CaFeScO4 (calcium iron scandium oxide) (space group Pnma) by r²SCAN+U => theoretical bandgap 2.1 eV
LiBa4GaSb4 (space group Pban) by HSE06 with spin-orbit coupling => theoretical bandgap 0.7 eV
RbNiO2 (rubidium nickel oxide) (space group I-42d) by HSE06 => theoretical bandgap 3.2 eV
AlPO4 (space group Cmmm) by DD-RSH-CAM => theoretical bandgap 7.2 eV [measured: AlPO4 (phase not stated): optical gap 8.1 eV]
Ag2InAlO4 (silver indium aluminum oxide) (space group P-3m1) by r²SCANh => theoretical bandgap 1.9 eV
Sr2MoO5 (space group P212121) by r2SCAN => theoretical bandgap 3.2 eV
NiPtS2 (space group Pm) by r²SCAN+rVV10 => theoretical bandgap 0.0 eV
Na2MgPb intermetallic (space group Cmcm) by r2SCAN => theoretical bandgap 0.0 eV [measured: Na2MgPb (P63/mmc): band gap 0 eV (metallic, no gap)]